Simulation summary

BiB3O6 (space group R-3) by r2SCAN → mean atomic volume 11.8 Å^3/atom [experiment: BiB3O6 (C2): volume 11.13 Å³/atom (diffraction)]